DFT results

compound  space group  case  functional  remark  calculated lowest direct bandgap [eV]  experimental value
C  Fd-3m  +1.2% uniaxial strain along [111]  PBEsol+D3(BJ)  -  5.306  unstrained C (diamond, Fd-3m): smallest direct gap = 7.3 eV (Γ25'v to Γ15c)
rhombohedral ZrSiC2  R3m  -  PBE0  -  2.505  -
Rb2ThBr2I4  C2/m  -  DD-r2SCANH+SOC  -  5.320  -
Zn4InGaO7  P63/mmc  -1.2% biaxial strain in the (0001) plane  HSE06  -  2.788  -
tetragonal AgMg2GaSe4  I-42m  -  HSE06  -  2.512  -
scheelite-type calcium molybdate  I41/a  +0.5% biaxial strain in the (110) plane  r2SCANh  -  4.812  unstrained CaMoO4 (tetragonal scheelite, I41/a): band gap = 3.79 eV (powder, UV-vis diffuse reflectance)
trigonal CaBe5As4  P-3m1  -  MVS  -  2.064  -
monoclinic Li3H3I2ClBr3  Cm  +0.5% biaxial strain in the (001) plane  HSE06  -  5.248  -
tetragonal Mg2ZnO3  I4/mmm  -1.2% uniaxial strain along [110]  evGW0@PBEsol  doubtful: differences from other cells or methods may come from unequal k-meshes, smearings or other settings  5.692  -
hexagonal CaCdAsH  P63mc  -  PBEsol+D3(BJ)-ATM  -  1.344  -
tetragonal ordered Mg0.2Hg0.8S  I-4m2  -  PBEsol  doubtful: the gap is so narrow that the bands may be crossed or inverted  0.032  -
orthorhombic GeO (germanium monoxide)  Imm2  at 1 GPa  HSE06  -  3.079  -